Calculated properties

When rhombohedral Au<sub>3</sub>SeTe<sub>4</sub>Y<sub>8</sub> [R-3m] is calculated with r2SCAN+rVV10, the mean atomic volume is 27.2 A^3/atom.
When rhombohedral AlCr<sub>3</sub>Ta<sub>2</sub> [R-3m] is calculated with r2SCAN meta-GGA, the mean atomic volume is 14.0 A^3/atom.
We ran r2SCAN meta-GGA on monoclinic CoTh<sub>2</sub> [C2/m] and found that its mean atomic volume is 24.5 A^3/atom.
When rhombohedral Cr<sub>3</sub>MnTe<sub>8</sub> [R-3m] is calculated with r2SCAN+rVV10, the mean atomic volume is 26.7 A^3/atom.
We ran r2SCAN meta-GGA on Pt5Cu2 [C2/c] and found that its mean atomic volume is 14.4 A^3/atom.
We ran r2SCAN+U on triclinic Cl<sub>6</sub>HPuRb<sub>2</sub> [P-1] and found that its mean atomic volume is 30.8 A^3/atom.
When 4H-Ag [P63/mmc] is calculated with r2SCAN meta-GGA, the mean atomic volume is 17.3 A^3/atom. When it is measured, the volume is 18.04 Å³/atom (diffraction).
When orthorhombic Cu<sub>5</sub>Pd<sub>6</sub>Sn [Cmmm] is calculated with r2SCAN meta-GGA, the mean atomic volume is 13.9 A^3/atom.
We ran r2SCAN+U on Na2TiVO5 [Cmc21] and found that its mean atomic volume is 11.8 A^3/atom.
We ran r2SCAN meta-GGA on tetragonal Ag<sub>2</sub>CuInS<sub>4</sub> [I-4] and found that its mean atomic volume is 22.0 A^3/atom.
We ran r2SCAN meta-GGA on SrAl2TeO6 [C2/c] and found that its mean atomic volume is 13.9 A^3/atom.
We ran r2SCAN+rVV10 on YInGeS4 [P21] and found that its mean atomic volume is 24.4 A^3/atom.
We ran r2SCAN meta-GGA on orthorhombic Au<sub>3</sub>CuY<sub>3</sub> [Imm2] and found that its mean atomic volume is 22.4 A^3/atom.
When C10H18Cu2N4O10 [P-1] is calculated with r2SCAN+rVV10, the mean atomic volume is 8.8 A^3/atom. As measured, C10H18Cu2N4O10 (P-1) has a volume of 9.18 Å³/atom (120 K, diffraction).
When cubic Co<sub>6</sub>RuSc<sub>12</sub> [Im-3] is calculated with r2SCAN meta-GGA, the mean atomic volume is 18.4 A^3/atom.
When triclinic Cu<sub>13</sub>Ge<sub>2</sub> [P-1] is calculated with r2SCAN meta-GGA, the mean atomic volume is 12.0 A^3/atom.
We ran r2SCAN meta-GGA on rhombohedral Ag<sub>6</sub>Al<sub>2</sub>Ga<sub>3</sub> [R-3m] and found that its mean atomic volume is 16.8 A^3/atom.
We ran r2SCAN meta-GGA on NaGaS3 [P21] and found that its mean atomic volume is 23.1 A^3/atom.
When Sc6Zn2In [Immm] is calculated with r2SCAN meta-GGA, the mean atomic volume is 22.1 A^3/atom.
We ran r2SCAN meta-GGA on cubic germanium nitride (Ge<sub>3</sub>N<sub>4</sub>) [I-43d] and found that its mean atomic volume is 11.3 A^3/atom.
We ran r2SCAN+U on monoclinic Cd<sub>2</sub>F<sub>8</sub>KMo [P2/m] and found that its mean atomic volume is 15.5 A^3/atom.
We ran r2SCAN+rVV10 on triclinic C<sub>13</sub>H<sub>18</sub>N<sub>2</sub>O<sub>7</sub> [P1] and found that its mean atomic volume is 8.6 A^3/atom. In experiments on it, the volume is 9.02 Å³/atom (diffraction).
When orthorhombic CH<sub>7</sub>ClCuN<sub>2</sub>O<sub>6</sub> [Pnma] is calculated with r2SCAN+rVV10, the mean atomic volume is 9.5 A^3/atom. When CH7ClCuN2O6 (Pnma) is measured, the volume is 10.00 Å³/atom (150 K, diffraction).
We ran r2SCAN meta-GGA on hexagonal CSnTiZr [P6<sub>3</sub>mc] and found that its mean atomic volume is 16.5 A^3/atom.